compound & space group & theory & remark & result & measured \\
\hline
α-CoI2 & P-3m1 & revPBE & it relaxed far from the starting structure & unit cell dimension a 4.103 Å; unit-cell parameter c 9.248 Å & a = 3.96, c = 6.65 Å (CdI2 type) \\
tetragonal Zr₂Ba₃S₇ & P4₂/mnm & LAK & - & unit cell dimension a 7.194 Å; unit-cell parameter c 25.670 Å & a = 7.071, c = 25.418 Å (n=2 Ruddlesden-Popper, tetragonal, single crystal, 100 K, single-crystal X-ray diffraction) \\
orthorhombic ferrous metasilicate & Pbca & r2SCAN+U & - & unit cell dimension a 5.258 Å; unit-cell edge length b 18.475 Å; unit-cell parameter c 9.092 Å & a = 5.236 Å (293 K, powder X-ray diffraction, on the paper's own axes) \\
BaTiSi3O9 & P-6c2 & HSE06+D3 & - & unit cell dimension a 6.600 Å; unit-cell parameter c 9.732 Å & a = 6.61, c = 9.73 Å \\